Computed values

Li5Pd (P-62m) | MACE-MPA-0 (machine-learned potential) (remark: without LO-TO splitting) | highest Γ-point phonon frequency 386 cm-1
χ-WCo3, (10-10) in-plane biaxial strain of +3% | optB88-vdW | N(E) within ~0.2 eV of E_F 0.837 states/eV per atom | spin polarization around the Fermi energy -6.18 % | largest single-site spin moment (m_max) 0.415 μ_B
1T-hafnium diselenide (P-3m1, No. 164), uniaxially strained by +1.6% along [1-100] | HSE06+D3 | calculated minimum direct band gap 2.120 eV | strain energy 2.617 meV atom⁻¹ | tension-positive uniaxial stress 1.817 GPa [observed: unstrained HfSe2 (1T, P-3m1): smallest direct gap = 2.02 eV (reflectivity)]
Te3SeO8 (Pm, No. 6) | DFT-PBEsol | electron band mass 0.90 mₑ
Sr2GaNbO6 (I4/m, No. 87) | DFT-PBEsol (remark: doubtful: the cell is unstable against strain in DFT) | C11 287.8 GPa | C12 88.65 GPa | C13 124.8 GPa | C33 293.8 GPa | C44 -59.09 GPa
RaAuSeF (P4/nmm, No. 129), -1.5% biaxial strain parallel to (110), zero out-of-plane strain | rSCAN | calculated E_g 0.6 eV
β-lutetium pyrosilicate, (100) in-plane biaxial strain of +1.5% | DFT (r2SCAN) | longest Si–neighbour distance in the first coordination sphere 1.640 Å | out-of-plane strain ε_⊥ for the (100) orientation -1.240 %
CuAgBi2O4 (C2/m) | SevenNet-l3i5 (machine-learned potential) | VRH shear modulus G 19.71 GPa | Young's modulus E in the Hill approximation 52.86 GPa | largest normal-mode wavenumber at the simulation cell's Brillouin-zone center 613.8 cm-1 | CuBiO2–AgBiO2 mixing energy (C2/m endmembers as reference) -1.103 meV atom⁻¹ | Poisson's ratio (Hill) 0.341 | longitudinal wave velocity of the polycrystalline aggregate 3.306 km/s